At the r²SCAN+D4 level, C12H12S4 [P21/c] (at 2 GPa) shows an average electron effective mass of 9.19 m₀. At the MACE-MPA-0 (machine-learned potential) level, CuInSe2 [R-3m] (biaxially strained by +1.5% in the (0001) plane) shows a volume of 21.1 Å^3/atom. In the lab, unstrained CuInSe2 (I-42d) shows a volume of 24.30 Å³/atom (293 K, diffraction). At the HSE06 level, CdTl4P4Se [R3m] (uniaxial strain ∥ [1-100]: +3.6%) shows a theoretical bandgap of 0.00 eV. At the r2SCAN level, MnFe3Co2Ni2 [Amm2] (at 15 GPa) shows a magnetic moment per atom of 1.94 μ_B/atom. At the HSE06+D3 level, C6H12Se2 [P-1] shows a unit-cell edge length a of 4.552 angstrom, a b of 9.727 angstrom, a cell length c of 10.86 angstrom, a D_calc of 1.865 g/cm³, an average nearest-neighbour interatomic distance of 1.185 angstrom and a shortest C–neighbor distance in the first coordination shell of 1.089 angstrom. At the r2SCAN level, TiTaGaC [P-3m1] (on the lattice of HfTaGaC) shows a theoretical bandgap of 0.00 eV. According to HSE06, Bi2Ge2O7 [Fd-3m] has a volume of 11.8 Å^3/atom. At the WC level, Rb2TiWN4 [I-4] (keeping the K2TiWN4 lattice) shows a theoretical bandgap of 1.81 eV.